Computed values

Q: What does r2SCAN+rVV10 give for NbCsO<sub>2</sub>F<sub>2</sub> [No. 157]?
A: The pressure dependence of the mean index of refraction d⟨n⟩/dP is 21.83 10⁻³ per GPa, the maximum stress-optic coefficient is 24.3 per TPa, the maximum acousto-optical figure of merit n⁶p²/(ρv³) for longitudinal sound waves is 71.74 10⁻¹⁵ s³/kg and the Brillouin figure (n⁷p²/ρv)_max is 782.2 10⁻⁹ m² s/kg.

Task: estimate the isotropic Eliashberg theory in PBEsol result for CsCl-type PdCa.
Answer: isotropic Eliashberg T<sub>c</sub> 0.0 K

Q: What does r2SCAN+rVV10 give for CsZnAs [Cmcm]?
A: The E<sub>f</sub> is -0.45 eV per atom.

Task: estimate the PBEsol, harmonic result for Sn<sub>2</sub>Ag<sub>2</sub>Sr [No. 139] (element: Sr).
Answer: lowest Γ-point optical phonon frequency (PBEsol, negative if imaginary) -13 cm^-1, highest Γ-point phonon frequency without LO-TO splitting (PBEsol) 174 cm^-1, lowest phonon frequency at cell-doubling q-points (PBEsol, negative if imaginary) -8 cm^-1, most negative phonon frequency (PBEsol, 0 if no imaginary modes) -13 cm^-1 and ω<sub>max</sub> (PBEsol phonons) 187 cm^-1

Q: What does r2SCAN give for ZrS<sub>2</sub>O<sub>8</sub> [No. 62] (no spin)?
A: The E<sub>f</sub> is -2.04 eV per atom.
Measurements on ZrS2O8 (Pnma) find a formation enthalpy of -2217.1 kJ/mol (298 K).

Task: estimate the r2SCAN result for Ba<sub>2</sub>OBr<sub>2</sub> [No. 72].
Answer: E<sub>f</sub> -2.73 eV per atom

Q: What does PBEsol give for La<sub>2</sub>KCsO<sub>4</sub> [No. 12]?
A: The theoretical density is 5.46 g/cm³.

Task: estimate the r2SCAN result for ZnNa<sub>2</sub>GeS<sub>4</sub> [No. 7].
Answer: computed min. direct gap 3.11 eV

Task: estimate the HSE06 result for hexagonal Li<sub>2</sub>O<sub>2</sub> [No. 194].
Answer: computed min. direct gap 4.68 eV and theoretical density 2.38 g/cm³
In experiments on Li2O2 (P63/mmc), the optical gap is 3.0 eV (powder, 295 K, UV/Vis diffuse reflectance) and the density is 2.31 g/cm³.

Q: What does r2SCAN give for Zn<sub>2</sub>Ni<sub>6</sub>Sr<sub>3</sub>Ge [No. 164]?
A: The width of the photon-energy interval showing hyperbolic behaviour is 0.16 eV, the C* value in CIELAB colour space is 3, the CIE 1976 lightness (L*) is 75, the a* (redness/greenness) is -1, the colour coordinate b* is -3 and the lowest plasma energy ħω_p over all polarisations is 1.19 eV.

Task: estimate the r2SCAN result for Na9Li16Lu6Ir5 [P4mm].
Answer: volume 23.9 Å³/atom

Q: What does r2SCAN give for La<sub>2</sub>BaS<sub>4</sub> [No. 122]?
A: The electron density-of-states effective mass is 0.83 m₀, the lightest principal electron mass is 0.75 m₀, the heaviest principal electron mass is 1.06 m₀, the splitting between the lowest and next conduction bands at the conduction band minimum is 0.05 eV, the valence-band DOS effective mass is 2.83 m₀ and the m<sub>h</sub>* along the lightest direction is 0.88 m₀.

Task: estimate the r2SCAN result for GaPd<sub>2</sub>Sr [No. 166].
Answer: volume 22.0 Å³/atom

Q: What does r2SCAN give for NiSi<sub>2</sub>AsP<sub>2</sub> [No. 44]?
A: The magnetic moment per atom is 0.00 μB per atom.

Task: estimate the r2SCAN result for K2PbH2S3 [P1].
Answer: volume 24.2 Å³/atom

Task: estimate the r2SCAN+rVV10 result for tetradymite-type Bi<sub>2</sub>Te<sub>2</sub>Se.
Answer: computed min. direct gap 0.57 eV
Experiment gives Bi2Te2Se (R-3m) a band gap of 0.3 eV.